Computed values

r2SCAN gives In₅RhCe in P4/mmm a ΔEf of -0.6 eV per atom.
B3LYP predicts that B1 CaSe has a ΔEf of -2.3 eV per atom. Experimentally, it has a formation enthalpy of -88 kcal/mol (298 K).
BLYP predicts that α-CsCl in Pm3̄m has a ΔEf of -2.0 eV per atom. When it is measured, the formation enthalpy is -433 kJ/mol, or -2.244 eV/atom (CsCl type, 298 K).
r²SCAN+rVV10 gives Heusler SnTiCo₂ a ΔEf of -0.4 eV per atom. Measurements on it find a formation enthalpy of -154 kJ/mol (powder, 298 K, high-temperature direct synthesis calorimetry).
BEEF-vdW gives Co3S4 in Fd-3m a ΔEf of -0.4 eV per atom. In the lab, it shows a formation enthalpy of -359.2 kJ/mol, or -0.5318 eV/atom (298 K).
rev-vdW-DF2 predicts that α-quartz GeO₂ has a ΔEf of -1.7 eV per atom. As measured, GeO2 (P3121) has a formation enthalpy of -550 kJ/mol (298 K, thermochemical tables).
revTPSS predicts that Zn2P2S6 in C2/m has a ΔEf of -0.4 eV per atom.
r²SCAN+D4 gives KIO4 in I41/a a ΔEf of -0.8 eV per atom. Experimentally, it has a formation enthalpy of -467.23 kJ/mol (298 K).